| compound | space group | system | theory | remark | result | experiment |
|---|---|---|---|---|---|---|
| Au2CrF6 | P42/mnm | - | DFT-r2SCAN | - | calculated Eg sampled on the k-grid (possibly larger than the full-zone gap, set to 0 when less than 0.1 eV) 0.00 eV | - |
| TaCrN2 | Imm2 | - | SCAN | - | calculated energy band gap 0.00 eV | - |
| GaAlSb2 | P3m1 | - | GW (G₀W₀@PBE) | - | calculated energy band gap 0.64 eV | - |
| ZrCuSiAs | P4/nmm | - | DFT (LDA) | - | density of states within about 0.2 eV of the Fermi energy 0.186 states/eV per atom | - |
| tetragonal barium titanate | - | - | vdW-DF-cx | - | atomic volume 12.7 Å^3/atom | volume = 12.81 Å³/atom (298 K, diffraction) |
| Mg7Mn | Fm-3m | cell parameters taken from Mg7Ti | DFT-PBEsol | - | magnetization M 0.46 μ_B/atom | - |
| PtPd3SiGe3 | Pm | - | MACE-MPA-0 (machine-learned potential) | without LO-TO splitting | highest Γ-point phonon frequency 309 cm⁻¹ | - |
| sodium ferrite | C2/m | +2% [001] uniaxial strain | DFT (LDA) | - | maximum local spin moment 3.880 μB | unstrained NaFeO2 (β, Pna21): ordered moment = 4.2 μB (for Fe, 290 K) |
| strontium stannate | P4/mbm | - | PBEsol+D3 | - | calculated energy band gap 1.16 eV | SrSnO3 (Pnma): band gap = 4.0 eV (approximate value) |
| Ba2LaSbO6 | C2/m | under 6 GPa pressure | PW91 | - | atomic volume 16.0 Å^3/atom | - |
| MgSnO2 | Pmm2 | - | DFT (LDA) | doubtful: it includes the strain energy of another functional's geometry | enthalpy of formation -1.82 eV/atom | - |
| WSnS3Se | P3m1 | - | PBE+D3(BJ) | - | enthalpy of formation -0.42 eV/atom | - |